Ca₂IrGaO₆ (No. 12) by GGA-PBEsol → formation energy -2.0 eV/atom
IrFe4Ru4 (I4/mmm) by HSE (remark: doubtful: it includes the strain energy of another functional's geometry) → formation energy 0.2 eV/atom
LaPtPdIn (No. 160) by r2SCAN+SOC → formation energy -0.9 eV/atom
LaCu₂Au (No. 63) by r²SCAN → formation energy -0.3 eV/atom
TiCu₄ (No. 62) by vdW-DF-cx (remark: doubtful: it includes the strain energy of another functional's geometry) → formation energy -0.1 eV/atom [experiment: formation enthalpy -27.65 kJ/mol (calorimetry)]
AlB₄N₄P (No. 8) by r²SCAN → formation energy -0.9 eV/atom
InSbTe₂ (No. 166) by HSE (remark: doubtful: it includes the strain energy of another functional's geometry) → formation energy -0.2 eV/atom
ordered Ga₀.₈Al₀.₂As₀.₂Sb₀.₈ (No. 160) by GGA-PBEsol → formation energy -0.1 eV/atom